Simulation summary

According to DFT-r2SCAN, orthorhombic Nb4TaC3N2 [Amm2] has a density of states within about 0.4 eV of the Fermi energy of 0.557 states/eV per atom.
According to DFT (LDA), Mo4S3Se5 [Pm] has a reciprocal of the direction-averaged inverse hole effective mass of 0.931 m0.
According to PET-OMat-S (machine-learned potential), alpha-tantalum hemicarbide [P-3m1] has a volume per atom of 13.9 A^3/atom. When Ta2C (P-3m1) is measured, the volume is 13.77 Å³/atom (293 K, diffraction).
At the DFT-PBE level, monoclinic ordered Bi2P2Te1.5S1.5 [P2/m] (remark: doubtful: it includes the strain energy of another functional's geometry) shows an enthalpy of formation of 0.14 eV per atom.
At the HSE06@PBE level, the (11-20) surface of GeS [R3m] (3.8 Å film) shows an E_vac − E_CBM of 3.64 eV. When GeS (Pnma) is measured, the electron affinity is 4.11 eV (photoemission ionisation energy minus band gap).
According to DFT-PBE, a film with its surfaces parallel to the (100) planes of CsCNS (thickness ≈ 8 Å, Te substituted for the outermost S) has an E_vac − E_CBM of 1.61 eV.
At the DFT-PBE level, tetragonal perovskite strontium stannate shows a D_calc of 6.136 g/cm^3, a mean distance to the closest neighbouring atom of 2.189 Å, a lattice parameter a of 5.742 Å, a unit cell dimension c of 8.348 Å and an average distance between Sn and its 6 nearest neighbours of 2.083 Å. In experiments on SrSnO3 (perovskite, Pnma), the density is 6.434 g/cm³ (from unit-cell volume).
According to DFT-PBE, HfZrN2 [P-6m2] has a density of states within about 0.2 eV of the Fermi energy of 0.260 states/eV per atom.
At the DFT-PBE level, orthorhombic Hf2W3Ti3Si8 [Pmm2] shows a volume per atom of 15.6 A^3/atom.
According to DFT-r2SCAN, a Ti-for-Y substitution in hexagonal YRu3AlSi [P-6m2] (substituted fraction x = 1/6) (remark: doubtful: it includes the strain energy of another functional's geometry) has a substitution energy of 2.09 eV.
According to DFT (LDA), monoclinic Sn2GeTe3 [C2/m] has a volume per atom of 28.6 A^3/atom.
According to optB88-vdW, Y substituting for Ta (next to 3 S and 3 Se) in TaWS2Se2 [P3m1] (1 in 6) (remark: doubtful: it includes the strain energy of another functional's geometry) has a substitution energy of -0.05 eV.